Calculated properties

Task: estimate the DFT (PBEsol) result for HfZrTi2O8 (No. 35) (uniaxially strained by +1% along [100]) (remark: without LO-TO splitting).
Answer: highest optical phonon frequency at Γ 779 cm⁻¹

Task: estimate the RPBE result for MgCu2 (Fd-3m) (remark: without LO-TO splitting).
Answer: highest optical phonon frequency at Γ 289 cm⁻¹

Task: estimate the rev-vdW-DF2 result for BN (No. 42) (+2.4% equibiaxial strain in (010), other strain components zero) (remark: without LO-TO splitting).
Answer: highest optical phonon frequency at Γ 1214 cm⁻¹
As measured, unstrained BN (hexagonal, AA' stacking, P63/mmc) has a highest zone-centre phonon of 1367 cm⁻¹ (infrared spectroscopy).

Task: estimate the DFT (PBE) result for CdZnS2 (No. 115) (under biaxial strain of -1% in the (110) plane) (remark: without LO-TO splitting).
Answer: highest optical phonon frequency at Γ 294 cm⁻¹

Task: estimate the DFT (PBE) result for In5P2As3 (No. 44) (+2% equibiaxial strain in (010), other strain components zero) (remark: without LO-TO splitting).
Answer: highest optical phonon frequency at Γ 288 cm⁻¹

Q: What does PET-MAD-S 1.6 (machine-learned potential) give for Ti2MoPtSi4 (Pm) (remark: without LO-TO splitting)?
A: The highest optical phonon frequency at Γ is 441 cm⁻¹.

Q: What does PET-OMAD-S (machine-learned potential) give for Al3AsSb2 (No. 156) (remark: without LO-TO splitting)?
A: The highest optical phonon frequency at Γ is 346 cm⁻¹.

Q: What does DFT (PBE) give for δ-WN (remark: without LO-TO splitting)?
A: The highest optical phonon frequency at Γ is 461 cm⁻¹.

Task: estimate the DFT (PBE) result for YGaN2 (No. 141) (using the YScN2 cell parameters) (remark: without LO-TO splitting).
Answer: highest optical phonon frequency at Γ 460 cm⁻¹

Q: What does DFT (PBE) give for ZnSe (using the ZnS cell parameters) (remark: without LO-TO splitting)?
A: The highest optical phonon frequency at Γ is 252 cm⁻¹.
Experimentally, unstrained ZnSe (zincblende, F-43m) has a highest zone-centre phonon of 207 cm⁻¹ (Raman scattering).

Q: What does DFT (PBEsol) give for InAl2 (I4/mmm) (remark: without LO-TO splitting)?
A: The highest optical phonon frequency at Γ is 266 cm⁻¹.

Q: What does GFN1-xTB (tight binding) give for SnSi5 (No. 164) (using the GeSi5 cell parameters) (remark: without LO-TO splitting)?
A: The highest optical phonon frequency at Γ is 515 cm⁻¹.

Task: estimate the SevenNet-l3i5 (machine-learned potential) result for Sr2HfSnO6 (No. 83) (remark: without LO-TO splitting).
Answer: highest optical phonon frequency at Γ 745 cm⁻¹

Q: What does PET-OMat-S (machine-learned potential) give for MnFe2CoNi8 (No. 25) (remark: without LO-TO splitting)?
A: The highest optical phonon frequency at Γ is 282 cm⁻¹.

Task: estimate the DFT (PBEsol) result for half-Heusler YPtBi (remark: without LO-TO splitting).
Answer: highest optical phonon frequency at Γ 164 cm⁻¹

Q: What does DFT (PBEsol) give for an ultrathin sheet of KBiCl4 (remark: without LO-TO splitting)?
A: The highest optical phonon frequency at Γ is 244 cm⁻¹.

Task: estimate the DFT (PBE) result for PbCuO2 (No. 123) (remark: without LO-TO splitting).
Answer: highest optical phonon frequency at Γ 454 cm⁻¹

Q: What does MACE-MPA-0 (machine-learned potential) give for LaAg2Al3 (P6/mmm) (remark: without LO-TO splitting)?
A: The highest optical phonon frequency at Γ is 320 cm⁻¹.

Q: What does PBEsol+U give for Zn2SeTe (No. 156) (remark: without LO-TO splitting)?
A: The highest optical phonon frequency at Γ is 213 cm⁻¹.

Q: What does PET-OMat-S (machine-learned potential) give for InAl2Sb2As (No. 44) (remark: without LO-TO splitting)?
A: The highest optical phonon frequency at Γ is 330 cm⁻¹.

Q: What does GFN1-xTB (tight binding) give for Al2PAs (No. 160) (uniaxially strained by +0.75% along [11-20]) (remark: without LO-TO splitting)?
A: The highest optical phonon frequency at Γ is 392 cm⁻¹.

Q: What does PET-MAD-S 1.6 (machine-learned potential) give for Pb2SnS4 (No. 40) (remark: without LO-TO splitting)?
A: The highest optical phonon frequency at Γ is 344 cm⁻¹.

Q: What does Tersoff (force field) give for Ge (I4/mmm) (remark: without LO-TO splitting)?
A: The highest optical phonon frequency at Γ is 364 cm⁻¹.
Experimentally, Ge (diamond type, Fd-3m) has a highest zone-centre phonon of 301 cm⁻¹ (Raman scattering).

Q: What does PET-MAD-S 1.6+D3(BJ) (machine-learned potential) give for AlB2N2P (No. 8) (uniaxially strained by -1.5% along [001]) (remark: without LO-TO splitting)?
A: The highest optical phonon frequency at Γ is 1400 cm⁻¹.